Calculated properties

WC gives a (001)-oriented surface of NiSbSe [P2₁3, No. 198] (film thickness 6.0 Å) a theoretical bandgap energy of 0.00 eV.
r2SCAN predicts that Co₃GaHfTa [P6̄m2, No. 187] (remark: doubtful: it includes the strain energy of another functional's geometry) has an E_f of -0.26 eV atom⁻¹.
PW91+U predicts that the (110) surface of chalcopyrite CuAlS2 [I-42d] (5.7 Å film) has an ionisation energy of 6.18 eV.
HSE06 gives Pb_Ga (site 1 of 2) in Al₃As₆Ga₂In [Pm, No. 6] (1 out of 4) (remark: doubtful) a total magnetic moment per cell of 0.245 μB and a highest spin moment of any atom of 0.018 μB.
PBEsol gives a (112̄0)-oriented surface of CuNi [P6̄m2, No. 187] (film thickness 4.9 Å) a WF of 4.60 eV.
r2SCAN predicts that neutral v_Te in CoTe₂ (cobalt ditelluride) [Pnnm, No. 58] (periodic cell with 24 atoms) has an electronic density of states near the Fermi level (within about 0.4 eV) of 0.645 states/eV per atom.
HSE06 predicts that a sheet of graphite (C) [P63/mmc] (2 layers) has a theoretical bandgap energy of 0.00 eV. In experiments on C (P63/mmc), the band gap is 0.0 eV (film, 1 layer, electrical transport in field-effect transistors).
PBEsol predicts that neutral Si_Ge in ordered ZnGe₀.₅Si₀.₅N₂ [Pc, No. 7] (32-atom cell, chemical potentials of the pure elements) has an E_f of -2.29 eV.
HSE06 gives a (112̄0)-oriented surface of InSeTeY [R3m, No. 160] (film thickness 4.2 Å) an ionisation energy of 5.34 eV.
PET-OMAD-S+D3(BJ) (machine-learned potential) gives Ga₂InSSe₂ [Cm, No. 8] a lowest Γ-point phonon frequency excluding acoustic modes (imaginary reported as negative) of 44.02 cm⁻¹.
PBEsol gives AsInSr [P3m1, No. 156] an E_f of -0.69 eV atom⁻¹.
PBE predicts that a (110)-oriented surface of Ca₂LiMg [Fm3̄m, No. 225] (film thickness 8.4 Å) has an electronic density of states near the Fermi level (within about 0.2 eV) of 0.988 states/eV per atom.
PBE0@PBE gives a (112̄0)-oriented slab of GeTe (germanium telluride) (thickness ≈ 13 Å) a theoretical bandgap energy of 1.62 eV.
PBEsol predicts that ordered Sc₀.₂₅In₀.₂₅Al₀.₅N [I4̄, No. 82] has a cell parameter a of 4.685 Å and a c lattice constant of 9.072 Å.
optB88-vdW predicts that a (010)-oriented surface of HfRu₄Si₄Sr [C2/m, No. 12] (film thickness 6.2 Å) has a theoretical bandgap energy of 0.00 eV.
PBEsol predicts that N_S (next to 2 Nb and 1 Ti) in NbS₄Ti [Cmmm, No. 65] (1 out of 16) has a ΔE_sub of 0.91 eV.
PET-OMat-S (machine-learned potential) gives ZrGeSi [F222] an E_f of -0.55 eV atom⁻¹.
PBEsol gives a (110)-oriented surface of InN (indium nitride) [F4̄3m, No. 216] (film thickness 3.5 Å) a γ_surf of 1.23 J m⁻².
PBE predicts that ordered Sc₀.₅In₀.₅N [P4/mmm, No. 123] (remark: doubtful: it includes the strain energy of another functional's geometry) has an E_f of -0.72 eV atom⁻¹.
PBEsol predicts that a neutral N vacancy (site 8 of 8) in Si5GeN8 [Pm] (28-atom cell) (remark: doubtful) has a total magnetic moment per cell of 0.500 μB and a highest spin moment of any atom of 0.104 μB.
PBEsol gives ordered Ba₀.₅Sr₀.₅Si₂ [C222₁, No. 20] a theoretical bandgap energy of 0.00 eV.
PBEsol gives Sb_W in ordered W₀.₅Mo₀.₅S₁.₅Te₀.₅ [P3m1, No. 156] (1 out of 4) (remark: doubtful) a total magnetic moment per cell of 0.264 μB and a highest spin moment of any atom of 0.049 μB.
PBEsol predicts that a (010)-oriented surface of ZrP₂ (zirconium diphosphide) [Pnma, No. 62] (film thickness 3.5 Å) (remark: doubtful) has an electronic density of states near the Fermi level (within about 0.2 eV) of 0.301 states/eV per atom.
MACE-MPA-0 (machine-learned potential) gives neutral v_N (next to 1 Al and 3 Sc) in Al₂N₃Sc [P6₃mc, No. 186] (48-atom cell, chemical potentials of the pure elements) an E_f of 4.37 eV.
LDA gives a nanosheet of hexagonal gallium telluride (1-layer slab) a cleaving energy of 0.20 J m⁻².
PBEsol predicts that a (100)-oriented surface of Ag₂KSbTe₄ [I4̄2m, No. 121] (film thickness 14.6 Å) has a γ_surf of 0.08 J m⁻².
PBEsol predicts that a (112̄0)-oriented surface of AlCoNi [P3m1, No. 156] (film thickness 6.5 Å) has a net spin moment of 0.46 μB/atom.
PBE predicts that neutral Cuᵢ in beta-tin nitride (periodic cell with 28 atoms) has a maximum change in position of a host atom of 0.682 Å.
SCAN predicts that a (112̄0)-oriented surface of ordered AlAs₀.₅Sb₀.₅ [R3m, No. 160] (film thickness 8.4 Å) (remark: doubtful: it includes the strain energy of another functional's geometry) has a γ_surf of 0.69 J m⁻².
SevenNet-0+D3(BJ) (machine-learned potential) predicts that a sheet of Ga2SeS [R3m] (1 layer) has a cleaving energy of 0.30 J m⁻².
r²SCAN+rVV10 predicts that AlAs₃B₃Ga₂N₃ [P6̄2m, No. 189] (remark: doubtful: the cell and its end members may not have kept one structure) has an E_mix (ref. GaBNAs and AlBNAs, both P6̄m2) of -1.926 meV per atom.
r2SCAN gives bct indium a compression modulus of 44 GPa. When it is measured, the bulk modulus is 41.1 GPa (fct).